Calculated properties

Task: estimate the HSE06 result for barium holmium niobate in Fm-3m, no. 225.
Answer: calculated electronic band gap 4.53 eV

Task: estimate the PBEsol result for a neutral carbon interstitial (Cᵢ) in AlCu₆Mg in P-6m2, no. 187 (24-atom cell, from the pure elements).
Answer: formation energy E_f 2.41 eV

Task: estimate the MS1 result for Pt₂B(010) surface in Fddd, no. 70 (6.4 Å film).
Answer: vacuum work function 5.42 eV

Task: estimate the PBEsol result for a (110) slab of Cu₄NiPd (about 9 Å thick, with Ag for the outermost Cu).
Answer: vacuum work function 4.81 eV

Task: estimate the HSE06@PBE result for wurtzite aluminum phosphide(11-20) surface (11.6 Å film).
Answer: CBM depth below vacuum 3.57 eV

Q: What does r2SCAN give for Sn3PbF12 in P4/mmm (remark: doubtful: the cell's symmetry or starting geometry may have kept it from a lower structure)?
A: The effective mass of electrons is 0.55 mₑ.

In experiments on bulk HfS1.6Se0.4 (alloy, P-3m1), the band gap is 1.73 eV (300 K, optical absorption edge).
Task: estimate the HISS result for a 2D form of Hf₅S₈Se₂ in C2/m, no. 12 (1 layer).
Answer: calculated electronic band gap 2.23 eV

Q: What does r²SCAN+D3(BJ) give for PtNbS₂TeSe in P1, no. 1?
A: The atomic volume is 21.8 Å3/atom.

Task: estimate the r2SCAN result for AgMgSr₆(100) surface in I4/mmm, no. 139 (8.6 Å film).
Answer: vacuum work function 2.65 eV

Q: What does HISS give for Al₄Cu(10-11) surface in R-3m, no. 166 (9.7 Å film)?
A: The D(E) averaged from about 0.2 eV below to about 0.2 eV above E_F is 0.238 states/eV per atom.

Q: What does r²SCAN+rVV10 give for a 2D form of SnW₂Te₄Se₂?
A: The calculated electronic band gap is 0.00 eV.

Task: estimate the PBEsol result for a silicon dopant on a carbon site (Si_{C}) in Y₂CS in R-3m, no. 166 (1 in 7).
Answer: ΔE_sub 0.49 eV